PBEsol gives the W-Re compound W3Re2 (R-3m, rhombohedral) a lowest optical phonon at the zone centre (negative if imaginary) of 113.1 cm⁻¹, a resistivity from phonons at 300 K (in the basal plane) of 13.88 μΩ cm, a resistivity from phonons at 300 K (along c) of 15.62 μΩ cm, an electron-phonon coupling constant λ of 0.791 and an electrons' mean free path at 300 K of 4.807 nm.

PBEsol gives K2IBr (P4/mmm) a density of 2.994 g/cm³, a mean distance to the nearest neighbour of 3.406 Å, a mean distance from I to its 6 nearest neighbours of 3.406 Å and a mean distance from Br to its 6 nearest neighbours of 3.406 Å.

PET-OMAD-S (machine-learned potential) gives Pb2SnS2Se (P-3m1) a volume of 25.9 Å³ per atom.

As measured, In (I4/mmm) at ambient pressure has a C13 of 40.5 GPa (single crystal, 293 K). As measured, In (bct, I4/mmm) at ambient pressure has a C11 of 45.1 GPa (single crystal, 300 K). As measured, In (tetragonal, I4/mmm) at ambient pressure has a C12 of 40.06 GPa (single crystal, 300 K, adiabatic) and a C33 of 45.15 GPa (single crystal, 300 K, adiabatic). PBEsol gives In (I4/mmm, tetragonal) (at 1 GPa) a density of states within about 0.2 eV of the Fermi level of 0.424 states/eV per atom, a mean Fermi velocity of 15.62 10⁵ m/s, an elastic constant C11 of 59.39 GPa, an elastic constant C12 of 42.84 GPa, an elastic constant C13 of 47.15 GPa and an elastic constant C33 of 54.03 GPa.

PET-OMAD-S (machine-learned potential) gives Ca2As (calcium arsenide) (I4/mmm, tetragonal) (remark: without LO-TO splitting) a highest zone-center phonon of 239 cm⁻¹.

In experiments on KN3 (I4/mcm), the bulk modulus is 18.6 GPa. PBEsol predicts that KN3 (potassium nitride) (R-3m, rhombohedral) has a bulk modulus of 18 GPa.

In the lab, unstrained RuAs2 (Pnnm) shows a thermal conductivity of 16 W/(m K) (polycrystal, 295 K, laser flash). PET-MAD-S 1.6 (machine-learned potential) gives löllingite-type RuAs2 ((001)-plane biaxial strain: -1%) a lowest optical phonon at the zone centre (negative if imaginary) of 131.8 cm⁻¹, a mean lattice thermal conductivity at 300 K of 33.61 W/(m K) and a mean lattice thermal conductivity at 300 K with a single isotope of each element of 36.33 W/(m K).

GFN1-xTB (tight binding) predicts that In2AlP2As (P3m1, trigonal) has a volume of 24.5 Å³ per atom.

LDA predicts that NaN3 (sodium nitride) (R-3m, rhombohedral) (at 10 GPa) has a computed smallest direct gap of 3.896 eV.

In the lab, GaP (F-43m) shows a shear modulus of 56.5 GPa, a Young's modulus of 140 GPa, a C11 of 141.2 GPa (cubic ZnS structure), a C12 of 62.03 GPa (zinc blende, 300 K) and a C44 of 70.47 GPa (single crystal, 300 K). PBEsol predicts that GaP (gallium phosphide) has a shear modulus (Hill average) of 53.06 GPa, a Young's modulus (Hill average) of 131.8 GPa, an elastic constant C11 of 134.8 GPa, an elastic constant C12 of 60.56 GPa and an elastic constant C44 of 67.41 GPa.

rSCAN predicts that TiSiC2 (P-4m2, tetragonal) has a formation energy of -0.18 eV per atom.

LDA predicts that the Zr-Ag compound ZrAg (P4/nmm, tetragonal) (at the lattice parameters of TiAg) has a computed band gap of 0.00 eV.